Crystal, Symmetry, Functional, Remark, Result, measured
Tl₂InMoF₆, "Pmmn, No. 59", r2SCAN+U, -, calculated smallest valence-to-conduction band separation at the same k-point 2.91 eV; calculated band gap with SOC 2.49 eV, -
LaFe₄Cm₃O₁₂, "Pm, No. 6", HSE06, -, calculated smallest valence-to-conduction band separation at the same k-point 3.64 eV; calculated band gap with SOC 3.20 eV, -
CdZnCo₂F₈, "Cmmm, No. 65", r2SCAN+U, -, calculated smallest valence-to-conduction band separation at the same k-point 3.23 eV, -
Sn₂As₂Te₅, "P-3m1, No. 164", HSE06, -, calculated smallest valence-to-conduction band separation at the same k-point 0.30 eV; calculated band gap with SOC 0.11 eV; calculated E_g^dir (with SOC) 0.23 eV, -
Sc₂(TeO₃)₃, "P6₃/m, No. 176", HSE06, -, calculated smallest valence-to-conduction band separation at the same k-point 5.20 eV; calculated band gap with SOC 5.18 eV; calculated E_g^dir (with SOC) 5.18 eV, -
LiV(HPO₄)₂, "P2₁2₁2, No. 18", r2SCAN+U, -, calculated smallest valence-to-conduction band separation at the same k-point 1.43 eV, -
Ca₂Cr(PO₄)₂·2H₂O, "P-1, No. 2", HSE06, -, calculated smallest valence-to-conduction band separation at the same k-point 4.43 eV, -
Zn₂Sn₂As₃P, "C2, No. 5", HSE06, -, calculated smallest valence-to-conduction band separation at the same k-point 0.97 eV; calculated band gap with SOC 0.88 eV; calculated E_g^dir (with SOC) 0.88 eV, -
Sr₃NpZr₂N₆, "C2/m, No. 12", HSE06, -, calculated smallest valence-to-conduction band separation at the same k-point 0.96 eV, -
SrMgVF₆, "P-31c, No. 163", HSE06, -, calculated smallest valence-to-conduction band separation at the same k-point 3.57 eV, -
AgScTe₂, "P2/m, No. 10", HSE06, -, calculated smallest valence-to-conduction band separation at the same k-point 1.40 eV; calculated band gap with SOC 0.73 eV; calculated E_g^dir (with SOC) 1.11 eV, -
FrZnF3, Pm-3m, HSE06, -, calculated smallest valence-to-conduction band separation at the same k-point 5.70 eV; calculated band gap with SOC 4.72 eV; calculated E_g^dir (with SOC) 4.84 eV, -
Li₂In₂SiSe₆, "Cc, No. 9", HSE06, -, calculated smallest valence-to-conduction band separation at the same k-point 2.46 eV; calculated band gap with SOC 2.42 eV, "optical gap = 2.54 eV (at an unstated temperature), band gap = 2.54 eV (powder)"
Fe₃Te₂Se, "Cmm2, No. 35", HSE06, -, calculated smallest valence-to-conduction band separation at the same k-point 1.09 eV; calculated band gap with SOC 1.09 eV, -
Ba₂NdPaO₆, "Fm-3m, No. 225", HSE06, 4f levels left out, calculated smallest valence-to-conduction band separation at the same k-point 5.36 eV; calculated band gap with SOC 4.82 eV; calculated E_g^dir (with SOC) 4.96 eV, -
CHCuN₇, "P2₁2₁2₁, No. 19", HSE06, -, calculated smallest valence-to-conduction band separation at the same k-point 3.28 eV, -
Y(ClO₄)₃, "P6₃/m, No. 176", HSE06, -, calculated smallest valence-to-conduction band separation at the same k-point 7.34 eV; calculated band gap with SOC 7.33 eV, -
HfW₂O₈, "P-3m1, No. 164", HSE06, -, calculated smallest valence-to-conduction band separation at the same k-point 5.35 eV; calculated band gap with SOC 5.17 eV; calculated E_g^dir (with SOC) 5.17 eV, -
antiperovskite Sr3SbN, Pm-3m, GW (G0W0@r2SCAN), -, calculated smallest valence-to-conduction band separation at the same k-point 1.17 eV; quasiparticle residue at the top of the valence band 0.72; quasiparticle weight at the conduction band minimum 0.77; calculated band gap with SOC 1.13 eV; calculated E_g^dir (with SOC) 1.13 eV, "band gap = 1.15 eV (powder, diffuse reflectance)"
K₂Mn₃O₇, "P-1, No. 2", HSE06, -, calculated smallest valence-to-conduction band separation at the same k-point 3.43 eV, -
K₃Cm(PO₄)₂, "P2₁/m, No. 11", r2SCAN, -, calculated smallest valence-to-conduction band separation at the same k-point 4.50 eV, -
Na₂LiNpO₄, "P2/m, No. 10", HSE06, -, calculated smallest valence-to-conduction band separation at the same k-point 3.37 eV, -
HfTiON2, I4mm, HSE06, -, calculated smallest valence-to-conduction band separation at the same k-point 2.54 eV; calculated band gap with SOC 2.14 eV; calculated E_g^dir (with SOC) 2.47 eV, -
Sr₂GeAsN, "P2₁/m, No. 11", HSE06, -, calculated smallest valence-to-conduction band separation at the same k-point 1.15 eV; calculated band gap with SOC 0.58 eV, -